First-principles data

* monoclinic V2MgO4 (P21/c, no. 14): r²SCAN+U mass per unit volume 4.40 g/cm3, E_hull (compound itself excluded from the hull) 116 meV per atom [experiment: V2MgO4 (spinel, Fd-3m): density = 4.246 g/cm³ (X-ray density)]
* rhombohedral BaCaC2O6 (R-3, no. 148): PBEsol, harmonic PBEsol frequency of the lowest zone-center optical mode (imaginary given as negative) -55 cm-1, ω_max(Γ) (PBEsol, no NAC) 1429 cm-1, min ω_ph(q) over cell-doubling q (PBEsol, < 0 if imaginary) -63 cm-1, largest imaginary phonon frequency from PBEsol (shown as negative, 0 if none) -63 cm-1, ω_max (PBEsol phonons) 1528 cm-1 [experiment: BaCaC2O6 (P21/m): highest zone-centre phonon = 1511 cm⁻¹ (295 K, Raman scattering)]
* monoclinic Mn2YCaO6 (P21/m, no. 11): DFT-r2SCAN net spin moment 0.70 μB/atom
* rhombohedral CoRhB2O6 (R-3, no. 148), spin polarisation off: r²SCAN+U elastic shear modulus 140 GPa, elastic modulus 351 GPa
* rhombohedral HfHg2I6 (R-3, no. 148): vdW-DF3-opt2 E_f -0.55 eV atom⁻¹
* tetragonal BaFrSb (P4/nmm, no. 129): DFT-HSE06 calculated direct band gap 1.41 eV
* orthorhombic CaO2 (Cmce, no. 64): DFT-r2SCAN bulk elastic modulus 96 GPa
* tetragonal PdRb2F5 (P4/mmm, no. 123): DFT-HSE06 calculated band gap E_g 2.98 eV